DFT results

formula, space group, case, theory, result, experimental value
Ga2Rh4NiY, P4/mmm, -, DFT (r2SCAN), electronic DOS at the Fermi energy 0.25 per eV per atom, -
Ga6Pd7Hf4, Im-3m, -, DFT (r2SCAN), DOS(E_F) (with SOC) 0.49 per eV per atom, -
Mo2RuNaO8, C2/m, -, r2SCAN+U, magnetization 0.067 T, -
CuPdSb2, P-3m1, -, DFT (r2SCAN), unscreened Drude plasma energy 6.68 eV; minimum unscreened ħω_p over polarizations 6.07 eV; lowest bulk plasmon energy 15.28 eV; −Re(ε)/Im(ε) at a wavelength of 633 nm 1.1; solar absorptance at zero transmittance 24 %; daylight transmission at 10 nm thickness 23 %, -
Ti3Ge, Pm-3n, -, DFT (r2SCAN), net magnetization 0.41 μ_B/atom, -
Sn3InMg2, Cmmm, -, DFT (r2SCAN), width of the photon-energy range with hyperbolic dispersion 0.00 eV; avg. Im ε_inter for λ from 800 to 2500 nm 61, -
MnB2, Pmmn, -, DFT (r2SCAN), d ln M/d ln V 3.62; bulk modulus 244 GPa, "MnB2 (P6/mmm): bulk modulus 169.9 GPa (powder, X-ray diffraction in a diamond anvil cell)"
Al5RuCo4, P4/mmm, 99Ru Mössbauer parameters, DFT (r2SCAN), chemical isomer shift of Ru relative to ruthenium metal -0.34 mm/s; Mössbauer quadrupole coupling of ruthenium 0.24 mm/s; main component V_zz of the EFG tensor at Ru 3.08 ×10²¹ V/m²; ruthenium electric field gradient (EFG) asymmetry parameter 0.74, -
Al2Ni5, Cccm, -, DFT (r2SCAN), electronic DOS at the Fermi energy 0.50 per eV per atom, -
In3Zn2Ca3, Cmcm, -, DFT (r2SCAN), imaginary part of the dielectric constant due to interband transitions at 3 eV 11; imaginary part of the dielectric constant due to interband transitions at 5 eV 4.5, -
CoAgS2, P63/mmc, -, DFT (r2SCAN), C11 164 GPa; C12 50.1 GPa; C13 54.7 GPa; C33 284 GPa; C44 10.5 GPa, -
Zr3CaN4, P63/mmc, -, DFT (r2SCAN), unscreened Drude plasma energy 4.47 eV; minimum unscreened ħω_p over polarizations 3.63 eV; lowest bulk plasmon energy 2.25 eV; width of the transparency window above the plasmon 0.34 eV; −Re(ε)/Im(ε) at a wavelength of 633 nm 2.5; solar absorptance at zero transmittance 40 %, -
N2H7GaF4, C2/m, -, r2SCAN+rVV10, Ga 4s electron count per atom (filled states) 0.5; occupied Ga 4s band centre relative to the VBM -5.19 eV; Ga 4p electron count per atom (filled states) 0.6; occupied Ga 4p band centre relative to the VBM -3.03 eV; N 2p electron count per atom (filled states) 4.3; occupied N 2p band centre relative to the VBM -5.11 eV, -
BiCa4SbI2, P2/m, 121Sb Mössbauer parameters, r2SCAN+rVV10, antimony isomer shift referenced to InSb 1.66 mm/s; Mössbauer quadrupole coupling of antimony -2.13 mm/s; main component V_zz of the EFG tensor at Sb 4.86 ×10²¹ V/m²; antimony electric field gradient (EFG) asymmetry parameter 0.14, -
SnInFe3S2, R-3m, -, DFT (r2SCAN), unscreened Drude plasma energy 3.09 eV; minimum unscreened ħω_p over polarizations 1.90 eV; lowest bulk plasmon energy 17.74 eV; solar absorptance at zero transmittance 51 %; daylight transmission at 10 nm thickness 38 %; width of the photon-energy range with hyperbolic dispersion 0.00 eV, -
La5RuTe4, I4/m, -, r2SCAN+rVV10, volume-normalised absorption cross-section of a small spherical particle in water over 400–700 nm 8.3 μm²/μm³; volume-normalised absorption cross-section of a small spherical particle in water over 700–1350 nm 5.7 μm²/μm³, -
Pt2NiRb2O6, C2/m, -, r2SCAN+U, effective hole mass along a direction 4° from the a axis 3.8 m0; hole effective mass along the b axis 4.7 m0; hole effective mass at 4° from the c* axis 16 m0, -
Ga6Pd7Mg4, Im-3m, -, DFT (r2SCAN), colour parameter L* 85; CIE a* 2; b* 8; CIELAB chroma C* 8, -
Ir7Mg4Sb6, Im-3m, -, DFT (r2SCAN), plasma frequency 2.43 eV; root-mean-square Fermi velocity 4.24 ×10⁵ m/s; ρ_0 × λ 37.7 ×10⁻¹⁶ Ω m², -
Co5ZrB2, Immm, -, DFT (r2SCAN), net magnetization 0.75 μ_B/atom, -
Au2PdY, Pmmn, -, DFT (r2SCAN), Y 4d partial density of states at the Fermi level per eV per Y atom 0.60; Pd 4d partial density of states at the Fermi level per eV per Pd atom 0.14; Au 5d partial density of states at the Fermi level per eV per Au atom 0.044, -
Ru4Cu3LaO12, Im-3, -, hybrid DFT (HSE06), calculated band gap 0.00 eV, -
ordered BaMg0.5Zn1.5Ge2, P-4m2, -, DFT (r2SCAN), ⟨q_Bader⟩(Ba) 1.23 e; ⟨q_Bader⟩(Mg) 1.53 e; ⟨q_Bader⟩(Zn) 0.05 e; ⟨q_Bader⟩(Ge) -1.03 e, -
PtPd8Fe2, C2/m, -, DFT (r2SCAN), electronic DOS at the Fermi energy 0.61 per eV per atom, -